Calculated properties

HSE06 gives Zr2SnO6 [P42/mnm] a volume of 12.5 Å³ per atom.
r2SCAN gives BaAgCuGeS4 [C2] a volume of 23.1 Å³ per atom.
r2SCAN gives triclinic Li2Ba2O6 [P-1] a volume of 13.8 Å³ per atom.
r2SCAN predicts that trigonal CoSi4 [P3_121] has a volume of 13.6 Å³ per atom.
r2SCAN predicts that rhombohedral ScGeS3 [R-3] has a volume of 22.7 Å³ per atom.
In the lab, NdIr2 (Fd-3m) shows a volume of 18.33 Å³/atom (diffraction). r2SCAN gives NdIr2 [Fd-3m] a volume of 18.6 Å³ per atom.
Experiment gives V2O5 (C2/m) a volume of 12.42 Å³/atom (diffraction). r2SCAN gives V2O5 [C2/m] a volume of 12.8 Å³ per atom.
r²SCAN+U predicts that triclinic V2Cr3Fe3Li4O16 [P-1] has a volume of 10.2 Å³ per atom.
PBEsol predicts that Li6Tl2TiO6 [R-3] has a volume of 12.3 Å³ per atom.
r2SCAN gives tetragonal BiTa6HfNa [P4/nmm] a volume of 21.0 Å³ per atom.
r²SCAN+rVV10 predicts that monoclinic Ti11Bi2Pb35O72 [Pm] has a volume of 15.3 Å³ per atom.
r²SCAN+U predicts that tetragonal Cr9NiCa10O40 [I-4m2] has a volume of 13.6 Å³ per atom.
In experiments on Sr2Nb2O7 (Cmc21), the volume is 13.58 Å³/atom (diffraction). r2SCAN gives Sr2Nb2O7 [P21] a volume of 13.8 Å³ per atom.
r2SCAN predicts that tetragonal BiAlTa6 [I4/mmm] has a volume of 19.9 Å³ per atom.
r2SCAN predicts that tetragonal NaLiGeWN4 [I-4] has a volume of 12.7 Å³ per atom.
r2SCAN predicts that tetragonal W4VAs [I4/mmm] has a volume of 16.7 Å³ per atom.
LDA gives Y7ThB16 [P6/mmm] a volume of 11.7 Å³ per atom.
r²SCAN+rVV10 predicts that orthorhombic TaCu2CsTe2S2 [Ama2] has a volume of 28.1 Å³ per atom.
r²SCAN+D4 predicts that trigonal Ga2GeS2 [P-3m1] has a volume of 21.9 Å³ per atom.
PBEsol gives cubic TaZr3N4 [Pm-3m] a volume of 11.4 Å³ per atom.
r2SCAN gives triclinic Mo6MgCaSe8 [P-1] a volume of 21.8 Å³ per atom.
r2SCAN predicts that Ba2ScCl7 [P42/m] has a volume of 31.1 Å³ per atom.
r2SCAN predicts that orthorhombic Fe2ZrScGeSi [Pmma] has a volume of 16.1 Å³ per atom.
r2SCAN predicts that monoclinic Sc3Ac4O10 [P2_1/c] has a volume of 14.8 Å³ per atom.
r2SCAN gives B2 MoTa a volume of 16.6 Å³ per atom.
r2SCAN gives CaTi4Sn3O12 [Pmmn] a volume of 13.6 Å³ per atom.
r2SCAN predicts that Sc2TaC2Br [P63/mmc] has a volume of 14.5 Å³ per atom.
r2SCAN gives monoclinic Al8Fe3 [C2/c] a volume of 13.6 Å³ per atom.
r2SCAN gives rhombohedral La3S2F2 [R-3m] a volume of 21.7 Å³ per atom.
r2SCAN gives triclinic Mo4Cs5SbO16 [P-1] a volume of 20.4 Å³ per atom.
HSE06 predicts that tetragonal TiCu2O3 [P4/mmm] has a volume of 32.0 Å³ per atom.
r²SCAN+U predicts that rhombohedral Mn14Mg13O42 [R-3] has a volume of 9.8 Å³ per atom.